Calculated properties

Calculations on a 2D sheet of orthorhombic GeSe (4-layer) with r2SCAN+rVV10 yield an ionisation energy of 4.93 eV. As measured, GeSe (orthorhombic (GeS-type, Pnma)) has an ionisation energy of 5.47 eV (photoemission). Calculations on the (100) surface of SnSi2 (Imma) (8.1 Å film, hydrogen-capped) with PBEsol yield a centre-to-centre vertical distance between the film's highest and lowest atoms other than hydrogen of 6.381 angstrom and a shortest distance between non-H atoms of 2.342 angstrom. With PBEsol, we obtain for the alpha-Ga (100) surface (9.1-Å-thick slab) a γ_surf of 0.64 J/m^2. In the lab, Ga (Cmce) shows a mean surface energy of 0.77 J/m² (293 K). With PBE, we obtain for CsCl-type MnRh a magnetic moment of 2.02 μ_B/atom. With MACE-MPA-0 (machine-learned potential), we obtain for the orthorhombic ordered SnS0.5Se0.5 (100) surface (Pmn21, no. 31) (4.1-Å-thick slab) a γ_surf of 0.21 J/m^2. With r2SCAN, we obtain for a neutral Pt vacancy in half-Heusler TiPtSn (F-43m) (24-atom cell, from the pure elements) a defect formation enthalpy ΔHf of 3.89 eV. Calculations on V_In^{0} in cubic Mn6InGaC2 (Fm-3m, no. 225) (supercell of 40 atoms) with PBEsol yield an electronic density of states near the Fermi level (within about 0.4 eV) of 0.898 states/eV per atom, a spin polarization around the Fermi energy of -26.86 %, a total spin moment per cell of 38.66 μ_B and a largest single-site spin moment (m_max) of 1.781 μ_B. Calculations on the (001) surface of bcc Fe (Im-3m) (18.5 Å film) with PBE yield an electronic density of states near the Fermi level (within about 0.2 eV) of 1.065 states/eV per atom, a spin polarization around the Fermi energy of 6.57 % and a largest single-site spin moment (m_max) of 2.942 μ_B. With PBEsol, we obtain for Al substituting for Si (site 1 of 8) in Sn3Si4 (R3m) (4.17% Al) a lattice parameter along the a axis of 4.137 angstrom, a unit cell dimension c of 73.18 angstrom, a doped-site bond distance d_avg, averaged over the 4 nearest neighbours of 2.550 angstrom and a ΔV_atom/V_atom of 0.574 %. Calculations on Ga_Al (3-fold site) in hexagonal Ba5Al5Pb (P-6m2, no. 187) (1 out of 15) with r2SCAN yield an electronic density of states near the Fermi level (within about 0.4 eV) of 0.411 states/eV per atom. With LDA, we obtain for ScGaN2 (R-3m) a lattice parameter along the a axis of 3.081 angstrom, a unit cell dimension c of 14.62 angstrom, a calculated density of 5.914 g/cm3, an avg. NN distance rNN of 2.144 angstrom and a shortest interatomic distance d_min of 2.131 angstrom. Calculations on monoclinic SnGe2N4 (P21/m, no. 11) with SevenNet-l3i5 (machine-learned potential) yield a bulk modulus of 146 GPa. With PBE, we obtain for a (111) slab of diamond (C) (d_slab = 16.5 Å, hydrogen termination) a centre-to-centre vertical distance between the film's highest and lowest atoms other than hydrogen of 14.92 angstrom and a shortest distance between non-H atoms of 1.538 angstrom. With RPBE, we obtain for Sn_i^{0} in tetragonal CoSn2 (I4/mcm, no. 140) (Sn-rich environment, 24 atoms per supercell) (remark: doubtful: it includes the strain energy of another functional's geometry) a defect formation enthalpy ΔHf of 7.64 eV. Calculations on β-HgS (F-43m) with PET-OMat-S+D3(BJ) (machine-learned potential) yield an arithmetic mean of the Voigt and Reuss shear moduli of 17.13 GPa, a Young's modulus (Voigt–Reuss–Hill average) of 46.66 GPa, a stiffness matrix element C11 of 68.49 GPa, a stiffness matrix element C12 of 50.23 GPa, a stiffness matrix element C44 of 26.07 GPa and a Hill-averaged Poisson ratio of 0.362. Experimentally, it has a C11 of 81.3 GPa (cubic), a C12 of 62.2 GPa (cubic) and a C44 of 26.4 GPa (β, 300 K). With PBE, we obtain for the monoclinic ordered Si0.5Ge0.5O2 (100) surface (P21, no. 4) (4.4-Å-thick slab) an electron affinity of 4.49 eV.